Simulation summary

HSE06 predicts that SrCd2Pt [Cmcm] has a V/N of 24.5 Å³ per atom.
PET-OMat-S (machine-learned potential) predicts that CoIr2Nb [P4/mmm] has a V/N of 14.2 Å³ per atom.
r2SCAN gives NiIrMo [P21/m] a V/N of 13.4 Å³ per atom.
optB88-vdW predicts that Zr2TiHfS8 [C2] has a V/N of 21.9 Å³ per atom.
PBEsol predicts that MgCa3Si6 [Pm] has a V/N of 23.9 Å³ per atom.
r2SCAN+D3(BJ) predicts that ZrNb2SeTe5 [P3m1] ((0001) in-plane biaxial strain of +1.2%) has a V/N of 27.4 Å³ per atom.
r2SCAN predicts that monoclinic silver antimony sulfide [C2/c] (initial space group C2/c) has a V/N of 24.2 Å³ per atom. Measurements on it find a volume of 23.17 Å³/atom (diffraction).
PBEsol predicts that Pt2NiPbO6 [Cmmm] has a V/N of 11.9 Å³ per atom.